The (10-10) surface plane of AgAl in #164 (5.1 Å thick film) was studied in DFT-PBE, where its mean nearest-neighbour distance equals 2.675 Å, its film thickness measured between the outermost atomic centers equals 3.486 Å and its minimum distance between any two atoms equals 2.668 Å.

Within DFT-PBE, Si substituting for Ga in Ga2MoO6 in P42/mnm (1 in 8) is found to have a lattice parameter a of 4.597 Å, a c-axis length of 8.936 Å, an average distance from the dopant site to its 6 nearest neighbors of 1.835 Å and a ΔV_atom/V_atom of -2.037 %.

Within DFT-PBEsol, the (001) surface plane of orthorhombic platinum silicide (8.9 Å thick film) (remark: doubtful) is found to have a density of states N(E) averaged over approximately E_F ± 0.2 eV of 0.430 states/eV per atom.

Within HSE03, a neutral Al vacancy in Sc2GaAlO6 in R3 (40-atom cell) is found to have a calculated widest DOS gap near the Fermi level E_F of 3.964 eV, a calculated occupied-unoccupied gap of 1.467 eV, a total magnetic moment per cell of 3 μ_B and a maximum atom-resolved spin moment of 0.582 μ_B.

Zr2TiS3Se3 in #146 was studied in PET-OMAD-S+D3(BJ) (machine-learned potential), where its C44 equals 23.67 GPa.

Within DFT-PBE, the (010) surface of BaSeS in Cc (4.9 Å film) is found to have a surface energy per unit area of 0.4 J/m2.

The (100) surface plane of Sr2TiSnO6 in #87 (5.7 Å thick film) was studied in rigid-ion Morse (force field) (remark: doubtful), where its surface energy per unit area equals 1.4 J/m2.

The (100) surface of MgCoO2 in Pmn21 (9.8 Å film) was studied in DFT-PBE (remark: not the ground state), where its surface energy per unit area equals 0.9 J/m2.

The (11-20) surface of Co2AlSi2 in P-3m1 (7.8 Å film) was studied in DFT-PBE, where its density of states N(E) averaged over approximately E_F ± 0.2 eV equals 0.546 states/eV per atom.

Within DFT-PBE, a neutral vacancy on the indium sublattice (V(In)) in phi-AgIn2 (calculated in a cell of 24 atoms) is found to have a density of states N(E) averaged over approximately E_F ± 0.4 eV of 0.425 states/eV per atom.

Within DFT-PBEsol, Ir2Cu in I4/mcm is found to have a volume of 13 A^3/atom.

Within SevenNet-0 (machine-learned potential), Al3GaNAs3 in #8 is found to have a volume of 20 A^3/atom.

Substitutional zinc on the aluminum site (Zn(Al)) in TaRu2Al in #123 (1-in-8 replacement) was studied in DFT (r2SCAN) (remark: doubtful: it includes the strain energy of another functional's geometry), where its substitutional energy equals 1.0 eV.

Sc2InGaN4 in #11 was studied in DFT-PBEsol, where its lattice parameter a equals 5.450 Å, its lattice parameter b equals 3.153 Å and its c-axis length equals 10.46 Å.

Within PET-MAD-S 1.6 (machine-learned potential), Ti substituting for Nb in Zr2TaNbN4 in Pmm2 (1 in 4) is found to have a substitutional energy of -1.0 eV.

The (11-20) surface plane of In2Bi in #187 (10.9 Å thick film) was studied in PET-MAD-S 1.6 (machine-learned potential), where its surface energy per unit area equals 0.3 J/m2.

Within AM05, zincblende copper(I) bromide is found to have a calculated bandgap energy of 1.0 eV. When CuBr (F-43m) is measured, the optical gap is 2.97 eV (the lowest exciton, extrapolated to 0 K).

Within DFT-PBE, Si2GeO6 in C222 (remark: doubtful: it includes the strain energy of another functional's geometry) is found to have an energy of mixing ΔE_mix (reference states: SiO2 and GeO2, both in space group P6222) of 6.689 meV per atom.

Within hybrid DFT (HSE06), alpha-cristobalite silica is found to have a calculated bandgap energy of 7.4 eV. Measurements on SiO2 (amorphous, fused silica) find a band gap of 9.0 eV (298 K).

The (110) surface plane of cubic potassium hexafluorosilicate (5.7 Å thick film) was studied in DFT (LDA), where its electron affinity equals 1.7 eV.

Within DFT (r2SCAN), VMoWNbO8 in Pmmm (remark: doubtful) is found to have a formation energy of -2.3 eV per atom.

The (110) surface plane of rubidium bromide in #221 (16.8 Å thick film) was studied in PET-MAD-S 1.6 (machine-learned potential), where its surface energy per unit area equals 0.2 J/m2.

Within HSEsol, the (100) surface plane of hafnium titanate in #113 (9.5 Å thick film) is found to have a calculated bandgap energy of 4.5 eV. In the lab, HfTiO4 (orthorhombic, Pbcn) shows an optical gap of 3.42 eV (film, annealed, indirect allowed transition, XPS Hf:Ti 0.38:0.62, optical absorption).

Within DFT-PBEsol, the (110) surface plane of rhenium ditelluride in #205 (4.6 Å thick film) is found to have a surface energy per unit area of 0.8 J/m2.

Within SevenNet-0 (machine-learned potential), yttrium orthoaluminate in #167 is found to have a volume of 10 A^3/atom. When YAlO3 (P63/mmc) is measured, the volume is 12.34 Å³/atom (diffraction).

Within DFT-PBE, substitutional nitrogen on the carbon site (N(C)) (3-fold site) in TiAl3C3 in #194 (1-in-18 replacement) is found to have a substitutional energy of -1.3 eV.

Within DFT-PBE, CsAlS2 in Fd-3m is found to have a formation energy of -1.1 eV per atom.

Substitutional silicon on the aluminum site (Si(Al)) in AlIn3P4 in #215 (1-in-4 replacement) was studied in DFT-PBEsol, where its substitutional energy equals 1.8 eV.

δ-GaSe in P63mc was studied in r2SCAN+D3(BJ), where its volume equals 24 A^3/atom. Measurements on it find a volume of 24.41 Å³/atom (diffraction).

SnSi3 in #115 was studied in SevenNet-0 (machine-learned potential), where its highest phonon frequency at q = 0 for the cell used in the calculation equals 412.8 cm⁻¹ and its mixing energy relative to Si and Sn in the Fd-3m structure equals 104.2 meV per atom.

A two-dimensional (2D) nanosheet of ScGeBiTe4 in #160 (1 monolayer) was studied in hybrid DFT (HSE06) (remark: doubtful), where its electron affinity equals 4.8 eV.

Within HSE03, InAl5N6 in P3m1 is found to have a calculated widest DOS gap near the Fermi level E_F of 2.385 eV and a calculated occupied-unoccupied gap of 2.385 eV.